Simulation summary

As measured, TmMg (Pm-3m) has a volume of 26.24 Å³/atom (diffraction). When B2 TmMg (Pm-3m) is calculated with LDA, the volume is 25.9 Å³/atom.